Simulation summary

Q: What does r2SCAN0 give for orthorhombic SnGe3Si2N8 (Imm2)?
A: The computed largest gap near EF is 4.634 eV and the computed highest occupied to lowest unoccupied eigenvalue gap is 4.634 eV.

Q: What does HSE06@PBE give for a tin substitutional on molybdenum (Sn_Mo) (site 2 of 2) in triclinic MoWTe2SSe (P1) (1 out of 4)?
A: The computed largest gap near EF is 0.515 eV and the computed highest occupied to lowest unoccupied eigenvalue gap is 0.515 eV.

Q: What does HSE06@PBE give for a neutral germanium antisite on the silicon site (Ge_Si) (site 1 of 5) in triclinic SiGe (P1) (periodic cell with 30 atoms)?
A: The computed largest gap near EF is 1.069 eV and the computed highest occupied to lowest unoccupied eigenvalue gap is 1.069 eV.
As measured, Si0.5Ge0.5 (alloy, amorphous) has an optical gap of 1.45 eV (film, hydrogenated a-Si,Ge:H, about 50 at.% Ge, glow discharge, Tauc plot).

Q: What does HSE03 give for a hydrogen substitutional on oxygen (H_O) (site 4 of 5) in monoclinic SiO2 (silica) (C2) (1 out of 16)?
A: The computed largest gap near EF is 4.117 eV, the computed highest occupied to lowest unoccupied eigenvalue gap is 1.678 eV, the net spin magnetic moment per cell is 1 μ_B and the maximum spin magnetic moment on a single atom is 0.208 μ_B.
As measured, undoped SiO2 (amorphous, fused silica) has a band gap of 9.0 eV (298 K).

Task: estimate the PBEsol result for LaYAl2O6 (Imm2).
Answer: computed largest gap near EF 4.127 eV and computed highest occupied to lowest unoccupied eigenvalue gap 4.127 eV

Q: What does HSE06+D3(BJ) give for a neutral oxygen interstitial (O_i) in monoclinic indium gallium arsenide (In4GaAs5) (Cm) (periodic cell with 30 atoms)?
A: The computed largest gap near EF is 0.384 eV and the computed highest occupied to lowest unoccupied eigenvalue gap is 0.384 eV.
Experiment gives Ga0.2In0.8As (alloy, F-43m) a band gap of 0.51 eV (film, 300 K, direct; epitaxial single crystal on (100) GaAs, n = 1e17-1e18 cm-3, electroreflectance).

Task: estimate the HSEsol result for a neutral tellurium antisite on the zinc site (Te_Zn) in rhombohedral ZnCd3SeTe3 (R3m) (periodic cell with 32 atoms).
Answer: computed largest gap near EF 0.505 eV and computed highest occupied to lowest unoccupied eigenvalue gap 0.505 eV

Q: What does PBE give for 8H-SiC (P63mc)?
A: The computed largest gap near EF is 1.776 eV and the computed highest occupied to lowest unoccupied eigenvalue gap is 1.776 eV.
Measurements on SiC (P63mc) find a band gap of 2.86 eV (8H, indirect, exciton gap).

Q: What does r2SCAN give for In2Ga2PAs3 (R3m)?
A: The computed largest gap near EF is 0.392 eV and the computed highest occupied to lowest unoccupied eigenvalue gap is 0.392 eV.

Q: What does PBE give for cubic barium zirconium titanium oxide (Ba2ZrTiO6) (Fm-3m)?
A: The computed largest gap near EF is 2.382 eV and the computed highest occupied to lowest unoccupied eigenvalue gap is 2.382 eV.
In the lab, Ba2ZrTiO6 (alloy, Pm-3m) shows a band gap of 3.3 eV (diffuse reflectance).

Q: What does LDA give for hexagonal MoSTe (P6_3mc)?
A: The computed largest gap near EF is 0.301 eV and the computed highest occupied to lowest unoccupied eigenvalue gap is 0.301 eV.

Task: estimate the HSE06@PBE result for rhombohedral gallium aluminum nitride (GaAl3N4) (R-3m).
Answer: computed largest gap near EF 4.189 eV and computed highest occupied to lowest unoccupied eigenvalue gap 4.189 eV
Experiment gives Al0.75Ga0.25N (alloy, wurtzite, P63mc) a band gap of 5.25 eV (film, 300 K, deep-UV photoluminescence).

Q: What does PBEsol give for a carbon substitutional on nitrogen (C_N) in w-boron nitride (doped with 12.5% carbon)?
A: The computed largest gap near EF is 3.907 eV and the computed highest occupied to lowest unoccupied eigenvalue gap is 0.000 eV.
Measurements on undoped BN (hexagonal, P63/mmc) find a band gap of 6.4 eV (approximate).

Q: What does revPBE give for orthorhombic indium gallium aluminum arsenide (InGaAlAs3) (Pmm2)?
A: The computed largest gap near EF is 0.988 eV and the computed highest occupied to lowest unoccupied eigenvalue gap is 0.988 eV.

Task: estimate the LDA result for CuAlNBr (I212121) (under +1.6% of biaxial strain in the (001) plane (on the ordered crystal's own axes)).
Answer: computed largest gap near EF 0.257 eV and computed highest occupied to lowest unoccupied eigenvalue gap 0.257 eV

Task: estimate the PBE0@PBE result for Ga3AlB2P6 (Cm).
Answer: computed largest gap near EF 2.201 eV and computed highest occupied to lowest unoccupied eigenvalue gap 2.201 eV